When cubic InCuRhZr [F4̄3m] is calculated with HSE06, the theoretical energy band gap is 0.00 eV.
In the lab, InGaZnO4 (R-3m) shows a band gap of 3.27 eV (powder, optical gap). When monoclinic IGZO (InGaZnO₄) [Cm] is calculated with HSE06, the theoretical energy band gap is 2.96 eV.